Simulation summary

## Ba₄PtSe₃ (space group No. 221)
r2SCAN+rVV10 results
shear modulus: 23 GPa
tensile modulus: 58 GPa

## Ti₅MoSb₃ (space group No. 193)
r²SCAN results
shear modulus: 27 GPa
tensile modulus: 75 GPa

## zinc tungstate (space group No. 63)
r2SCAN+U results
shear modulus: 38 GPa
tensile modulus: 95 GPa

## Gd2O3 (space group R-3m)
r²SCAN results
shear modulus: 32 GPa
tensile modulus: 90 GPa
experiment: Gd2O3 (C2/m): shear modulus = 58.8 GPa (polycrystal, room-temperature moduli extrapolated linearly to zero porosity), Young's modulus = 150.3 GPa (polycrystal, room-temperature moduli extrapolated linearly to zero porosity)

## NiFe₂(PO₄)₂ (space group No. 14)
r2SCAN+U results
shear modulus: 47 GPa
tensile modulus: 122 GPa

## YZr₂Mo₄Ge₂Si₂ (space group No. 71)
r²SCAN results
shear modulus: 84 GPa
tensile modulus: 215 GPa

## GdIn₁₆VAs₆Se₃₆ (space group No. 1)
r2SCAN+rVV10 results
shear modulus: 12 GPa
tensile modulus: 32 GPa

## ZnIn2SnSb4 (space group I-42m)
r2SCAN+rVV10 results
shear modulus: 24 GPa
tensile modulus: 63 GPa

## ordered Mg₀.₈Zn₀.₂O (space group No. 12)
r²SCAN results
shear modulus: 119 GPa
tensile modulus: 291 GPa

## CsSc₂Se₄ (space group No. 166)
r2SCAN+rVV10 results
shear modulus: 14 GPa
tensile modulus: 36 GPa

## TmNb₃MoS₈ (space group No. 194)
r²SCAN results
shear modulus: 54 GPa
tensile modulus: 132 GPa

## Ni₃InSnS₂ (space group No. 166)
r²SCAN results
shear modulus: 38 GPa
tensile modulus: 98 GPa

## CsPd2Rh2O8 (space group P21/m)
r²SCAN results
shear modulus: 24 GPa
tensile modulus: 61 GPa

## BaLaPd₄GeSi₃ (space group No. 11)
PBEsol results
shear modulus: 37 GPa
tensile modulus: 98 GPa

## Ti₂V₄N₅ (space group No. 65)
r²SCAN results
shear modulus: 172 GPa
tensile modulus: 413 GPa

## Gd₂HfO₅ (space group No. 63)
r²SCAN results
shear modulus: 45 GPa
tensile modulus: 122 GPa

## Pd₆GaSb (space group No. 123)
r²SCAN results
shear modulus: 56 GPa
tensile modulus: 152 GPa

## La3Sb5O12 (space group I-43m)
r²SCAN results
shear modulus: 38 GPa
tensile modulus: 94 GPa

## CsRh₄Ge₃ (space group No. 166)
r2SCAN+rVV10 results
shear modulus: 22 GPa
tensile modulus: 60 GPa

## Ti2CuAl5 (space group P4/mmm)
r²SCAN results
shear modulus: 90 GPa
tensile modulus: 216 GPa

## Cs₂S₆O₁₉ (space group No. 2)
r2SCAN+rVV10 results
shear modulus: 7 GPa
tensile modulus: 18 GPa

## diamond cubic silicon
r²SCAN results
shear modulus: 69 GPa
tensile modulus: 166 GPa
experiment: shear modulus = 66.2 GPa, Young's modulus = 163 GPa

## Sc₂Nb₂AlC₂Br (space group No. 194)
r²SCAN results
shear modulus: 87 GPa
tensile modulus: 214 GPa

## SrSn₃Nb₈O₂₄ (space group No. 1)
r²SCAN results
shear modulus: 56 GPa
tensile modulus: 143 GPa

## Be₂NiMnAl₂O₈ (space group No. 11)
r2SCAN+U results
shear modulus: 140 GPa
tensile modulus: 345 GPa

## LiAu₁₄Zn₁₀In₃ (space group No. 194)
r²SCAN results
shear modulus: 24 GPa
tensile modulus: 67 GPa

## Sr₂TiVO₆ (space group No. 139)
r2SCAN+U results
shear modulus: 104 GPa
tensile modulus: 263 GPa

## Tl2Hf2O5 (space group P-1)
r²SCAN results
shear modulus: 27 GPa
tensile modulus: 69 GPa

## MnReAsO₇ (space group No. 147)
r2SCAN+U+rVV10 results
shear modulus: 37 GPa
tensile modulus: 94 GPa

## W₃Te₄Se₂ (space group No. 15)
r2SCAN+rVV10 results
shear modulus: 32 GPa
tensile modulus: 76 GPa

## TiTc2Si6 (space group Fmmm)
r²SCAN results
shear modulus: 170 GPa
tensile modulus: 397 GPa

## Be₂Si₂C₃ (space group No. 119)
r²SCAN results
shear modulus: 218 GPa
tensile modulus: 493 GPa